DFT results

Ti₆AgSn (space group P6̄m2) was studied in PET-OMat-S (machine-learned potential), where its isotropic shear modulus μ (Hill approximation) equals 48.53 GPa, its Young's modulus E in the Hill approximation equals 127.3 GPa, its elastic stiffness constant C11 equals 179.5 GPa, its elastic stiffness constant C12 equals 87.31 GPa, its elastic stiffness constant C13 equals 71.14 GPa and its elastic stiffness constant C33 equals 196.8 GPa.
Within MACE-MPA-0 (machine-learned potential), Ag₂FeInO₄ (space group C2/m) is found to have an isotropic shear modulus μ (Hill approximation) of 36.84 GPa, a Young's modulus E in the Hill approximation of 99.88 GPa, a max. Γ phonon freq. (computed cell) of 567.8 cm-1, a ν_H of 0.356, a longitudinal sound speed in the polycrystalline material of 4.990 km s⁻¹ and a polycrystalline shear wave velocity of 2.362 km s⁻¹.
CsK2Sb (space group Fm-3m) was studied in PBEsol, where its isotropic shear modulus μ (Hill approximation) equals 9.23 GPa, its Young's modulus E in the Hill approximation equals 22.76 GPa, its elastic stiffness constant C11 equals 22.37 GPa, its elastic stiffness constant C12 equals 10.09 GPa and its elastic stiffness constant C44 equals 12.14 GPa.
NbRhPb (space group F-43m) was studied in PET-OMAD-S (machine-learned potential), where its isotropic shear modulus μ (Hill approximation) equals 44.65 GPa, its Young's modulus E in the Hill approximation equals 121.3 GPa, its elastic stiffness constant C11 equals 205.9 GPa, its elastic stiffness constant C12 equals 112.1 GPa, its elastic stiffness constant C44 equals 43.19 GPa and its ν_H equals 0.359.
YSc2In3N6 (space group P-3m1) was studied in PET-OMat-S (machine-learned potential), where its isotropic shear modulus μ (Hill approximation) equals 101.7 GPa, its Young's modulus E in the Hill approximation equals 253.0 GPa, its elastic stiffness constant C11 equals 319.3 GPa, its elastic stiffness constant C12 equals 98.36 GPa, its elastic stiffness constant C13 equals 81.08 GPa and its elastic stiffness constant C33 equals 321.7 GPa.
TiRhZn (space group P4mm) was studied in PET-OMat-S (machine-learned potential), where its isotropic shear modulus μ (Hill approximation) equals 52.71 GPa, its Young's modulus E in the Hill approximation equals 139.5 GPa, its elastic stiffness constant C11 equals 193.1 GPa, its elastic stiffness constant C12 equals 107.7 GPa, its elastic stiffness constant C13 equals 108.7 GPa and its elastic stiffness constant C33 equals 156.7 GPa.
In2SbP (space group P-4m2) was studied in PET-MAD-S 1.6+D3(BJ) (machine-learned potential), where its isotropic shear modulus μ (Hill approximation) equals 24.20 GPa, its Young's modulus E in the Hill approximation equals 63.20 GPa, its elastic stiffness constant C11 equals 92.26 GPa, its elastic stiffness constant C12 equals 26.54 GPa, its elastic stiffness constant C13 equals 43.72 GPa and its elastic stiffness constant C33 equals 76.44 GPa.
La₃Bi₂Se (space group Immm) was studied in PET-OMAD-S (machine-learned potential), where its isotropic shear modulus μ (Hill approximation) equals 18.13 GPa, its Young's modulus E in the Hill approximation equals 48.66 GPa, its ν_H equals 0.342, its longitudinal sound speed in the polycrystalline material equals 3.132 km s⁻¹, its polycrystalline shear wave velocity equals 1.534 km s⁻¹ and its elastic-constant Debye temperature T_D equals 160.2 K.
In₂AlBAs₄ (space group Amm2) was studied in PET-OMAD-S (machine-learned potential), where its isotropic shear modulus μ (Hill approximation) equals 32.79 GPa, its Young's modulus E in the Hill approximation equals 84.81 GPa, its ν_H equals 0.293, its H_V (empirical estimate) equals 4.951 GPa, its longitudinal sound speed in the polycrystalline material equals 4.659 km s⁻¹ and its polycrystalline shear wave velocity equals 2.519 km s⁻¹.
TlIn₃Br₄ (space group Cmmm) was studied in MACE-MPA-0 (machine-learned potential), where its isotropic shear modulus μ (Hill approximation) equals 6.82 GPa, its Young's modulus E in the Hill approximation equals 18.39 GPa, its ν_H equals 0.348, its longitudinal sound speed in the polycrystalline material equals 2.499 km s⁻¹, its polycrystalline shear wave velocity equals 1.208 km s⁻¹ and its elastic-constant Debye temperature T_D equals 119.7 K.
Within r2SCAN, Mg₂CrSO₈ (space group Amm2) is found to have an isotropic shear modulus μ (Hill approximation) of 50.02 GPa, a Young's modulus E in the Hill approximation of 122.0 GPa, a max. Γ phonon freq. (computed cell) of 1169 cm-1, an energy relative to the composition-weighted average of MgCrO₄ and MgSO₄ in their Cmcm forms of 10.80 meV/atom, a ν_H of 0.220 and a longitudinal sound speed in the polycrystalline material of 6.661 km s⁻¹.
Within PET-MAD-S 1.6 (machine-learned potential), Sr₂PdPtSn₆ (space group Amm2) is found to have an isotropic shear modulus μ (Hill approximation) of 17.41 GPa, a Young's modulus E in the Hill approximation of 47.77 GPa, a max. Γ phonon freq. (computed cell) of 193.7 cm-1, an energy relative to the composition-weighted average of SrPdSn₃ and SrPtSn₃ in their I4mm forms of 0.398 meV/atom, a ν_H of 0.372 and a longitudinal sound speed in the polycrystalline material of 3.379 km s⁻¹.
NbNi₂Al₃ (space group P4/mmm) was studied in PET-OMat-S (machine-learned potential), where its isotropic shear modulus μ (Hill approximation) equals 81.64 GPa, its Young's modulus E in the Hill approximation equals 208.4 GPa, its elastic stiffness constant C11 equals 258.6 GPa, its elastic stiffness constant C12 equals 89.14 GPa, its elastic stiffness constant C13 equals 126.0 GPa and its elastic stiffness constant C33 equals 200.4 GPa.
BaSr3AsSe2I (space group Pm) was studied in B3LYP, where its isotropic shear modulus μ (Hill approximation) equals 20.70 GPa, its Young's modulus E in the Hill approximation equals 51.35 GPa, its max. Γ phonon freq. (computed cell) equals 152.8 cm-1, its energy relative to the composition-weighted average of Ba₄AsSe₂I and Sr₄AsSe₂I in their P2/m forms equals 8.290 meV/atom, its ν_H equals 0.240 and its longitudinal sound speed in the polycrystalline material equals 3.716 km s⁻¹.
CdGeAs₂ (space group P4̄m2) was studied in PET-OMAD-S (machine-learned potential), where its isotropic shear modulus μ (Hill approximation) equals 23.49 GPa, its Young's modulus E in the Hill approximation equals 62.17 GPa, its elastic stiffness constant C11 equals 82.99 GPa, its elastic stiffness constant C12 equals 39.77 GPa, its elastic stiffness constant C13 equals 49.53 GPa and its elastic stiffness constant C33 equals 85.05 GPa. As measured, CdGeAs2 (I-42d) has a shear modulus of 29.5 GPa and a Young's modulus of 76.2 GPa.
TiW5Al2C4 (space group P3m1) was studied in PET-OMAD-S (machine-learned potential), where its isotropic shear modulus μ (Hill approximation) equals 100.8 GPa, its Young's modulus E in the Hill approximation equals 262.1 GPa, its elastic stiffness constant C11 equals 320.3 GPa, its elastic stiffness constant C12 equals 144.5 GPa, its elastic stiffness constant C13 equals 175.3 GPa and its elastic stiffness constant C33 equals 350.6 GPa.
MgLaNi₂Sb₂ (space group P3̄m1) was studied in SevenNet-0 (machine-learned potential), where its isotropic shear modulus μ (Hill approximation) equals 22.28 GPa, its Young's modulus E in the Hill approximation equals 61.12 GPa, its elastic stiffness constant C11 equals 122.8 GPa, its elastic stiffness constant C12 equals 69.86 GPa, its elastic stiffness constant C13 equals 61.06 GPa and its elastic stiffness constant C33 equals 95.39 GPa.
Fe2GeS4 (space group I-42m) was studied in r2SCAN, where its isotropic shear modulus μ (Hill approximation) equals 22.66 GPa, its Young's modulus E in the Hill approximation equals 57.75 GPa, its highest spin magnetic moment among all atomic sites equals 3.233 Bohr magnetons, its ν_H equals 0.274 and its longitudinal sound speed in the polycrystalline material equals 4.525 km s⁻¹. Experimentally, Fe2GeS4 (phase not stated) has an ordered moment of 3.6 μB (for Fe, 4.2 K, Fe II site).
Within SevenNet-0 (machine-learned potential), Lu₃Cu₂AgO₆ (space group C2/m) is found to have an isotropic shear modulus μ (Hill approximation) of 27.47 GPa, a Young's modulus E in the Hill approximation of 76.26 GPa, a max. Γ phonon freq. (computed cell) of 651.8 cm-1, an energy relative to the composition-weighted average of LuCuO₂ and LuAgO₂ in their R3̄m forms of 15.09 meV/atom, a ν_H of 0.388 and a longitudinal sound speed in the polycrystalline material of 4.364 km s⁻¹.
Within HSE06+D3(BJ), Hf4N4At3Br (space group Fmm2) is found to have an isotropic shear modulus μ (Hill approximation) of 33.05 GPa, a Young's modulus E in the Hill approximation of 81.09 GPa, a max. Γ phonon freq. (computed cell) of 805.6 cm-1, an energy relative to the composition-weighted average of HfNAt and HfNBr in their Pmmn forms of 2.144 meV/atom and a ν_H of 0.227.
Within PET-OMAD-S (machine-learned potential), Ca₂Al₄SeS₇ (space group Pm) is found to have an isotropic shear modulus μ (Hill approximation) of 23.81 GPa, a Young's modulus E in the Hill approximation of 59.78 GPa, a max. Γ phonon freq. (computed cell) of 502.3 cm-1, an energy relative to the composition-weighted average of CaAl₂Se₄ and CaAl₂S₄ in their Cccm forms of 4.314 meV/atom, a ν_H of 0.255 and a longitudinal sound speed in the polycrystalline material of 5.189 km s⁻¹.
Within MACE-MPA-0 (machine-learned potential), TiTa₂Nb₃C₃ (space group R3) (remark: doubtful: the cell is unstable against strain in DFT) is found to have an isotropic shear modulus μ (Hill approximation) of 93.51 GPa, a Young's modulus E in the Hill approximation of 247.4 GPa, an elastic stiffness constant C11 of 410.1 GPa, an elastic stiffness constant C12 of 149.6 GPa, an elastic stiffness constant C13 of 141.3 GPa and an elastic stiffness constant C33 of 411.8 GPa.
BaSr₂AlO (space group P4/mmm) was studied in SevenNet-0 (machine-learned potential), where its isotropic shear modulus μ (Hill approximation) equals 19.03 GPa, its Young's modulus E in the Hill approximation equals 48.71 GPa, its elastic stiffness constant C11 equals 58.23 GPa, its elastic stiffness constant C12 equals 29.88 GPa, its elastic stiffness constant C13 equals 23.53 GPa and its elastic stiffness constant C33 equals 61.76 GPa.
TiCu₂Ga (space group P4/mmm) was studied in PET-MAD-S 1.6 (machine-learned potential), where its isotropic shear modulus μ (Hill approximation) equals 43.34 GPa, its Young's modulus E in the Hill approximation equals 116.0 GPa, its energy difference ΔE with respect to the Fm3̄m phase equals 110.3 meV/atom, its ν_H equals 0.338, its longitudinal sound speed in the polycrystalline material equals 4.868 km s⁻¹ and its polycrystalline shear wave velocity equals 2.409 km s⁻¹.
Ga₄AlN₂As₃ (space group R3m) was studied in PET-OMAD-S (machine-learned potential), where its isotropic shear modulus μ (Hill approximation) equals 38.32 GPa, its Young's modulus E in the Hill approximation equals 100.8 GPa, its elastic stiffness constant C11 equals 135.2 GPa, its elastic stiffness constant C12 equals 70.52 GPa, its elastic stiffness constant C13 equals 54.16 GPa and its elastic stiffness constant C33 equals 197.4 GPa.
CaPN (space group P2₁/m) was studied in PET-OMAD-S (machine-learned potential), where its isotropic shear modulus μ (Hill approximation) equals 43.39 GPa, its Young's modulus E in the Hill approximation equals 108.8 GPa, its ν_H equals 0.253, its longitudinal sound speed in the polycrystalline material equals 6.741 km s⁻¹, its polycrystalline shear wave velocity equals 3.874 km s⁻¹ and its elastic-constant Debye temperature T_D equals 505.4 K.
Within PET-MAD-S 1.6 (machine-learned potential), NaN₃ (space group I4/mcm) is found to have an isotropic shear modulus μ (Hill approximation) of 16.14 GPa, a Young's modulus E in the Hill approximation of 41.39 GPa, an elastic stiffness constant C11 of 61.26 GPa, an elastic stiffness constant C12 of 48.71 GPa, an elastic stiffness constant C13 of 5.16 GPa and an elastic stiffness constant C33 of 55.90 GPa.
In5P2As2Sb (space group R3m) was studied in PBEsol, where its isotropic shear modulus μ (Hill approximation) equals 25.63 GPa, its Young's modulus E in the Hill approximation equals 66.67 GPa, its elastic stiffness constant C11 equals 94.27 GPa, its elastic stiffness constant C12 equals 39.36 GPa, its elastic stiffness constant C13 equals 32.51 GPa and its elastic stiffness constant C33 equals 104.3 GPa.
half-Heusler TiCoAs was studied in PET-OMat-S+D3(BJ) (machine-learned potential), where its isotropic shear modulus μ (Hill approximation) equals 90.84 GPa, its Young's modulus E in the Hill approximation equals 232.2 GPa, its elastic stiffness constant C11 equals 288.7 GPa, its elastic stiffness constant C12 equals 117.0 GPa, its elastic stiffness constant C44 equals 94.34 GPa and its ν_H equals 0.278.
V₃Mo₅ (space group P4/mmm) was studied in SevenNet-0 (machine-learned potential), where its isotropic shear modulus μ (Hill approximation) equals 14.59 GPa, its Young's modulus E in the Hill approximation equals 42.88 GPa, its elastic stiffness constant C11 equals 313.8 GPa, its elastic stiffness constant C12 equals 197.0 GPa, its elastic stiffness constant C13 equals 200.0 GPa and its elastic stiffness constant C33 equals 310.8 GPa.
Within SevenNet-0 (machine-learned potential), Ba2SrO3 (space group Immm) is found to have an isotropic shear modulus μ (Hill approximation) of 33.51 GPa, a Young's modulus E in the Hill approximation of 86.29 GPa, a ν_H of 0.288, a longitudinal sound speed in the polycrystalline material of 4.515 km s⁻¹, a polycrystalline shear wave velocity of 2.465 km s⁻¹ and an elastic-constant Debye temperature T_D of 298.6 K.
Ge₃S₅Te (space group P31m) was studied in rVV10, where its isotropic shear modulus μ (Hill approximation) equals 16.34 GPa, its Young's modulus E in the Hill approximation equals 42.96 GPa, its elastic stiffness constant C11 equals 108.1 GPa, its elastic stiffness constant C12 equals 42.60 GPa, its elastic stiffness constant C13 equals 21.80 GPa and its elastic stiffness constant C33 equals 32.30 GPa.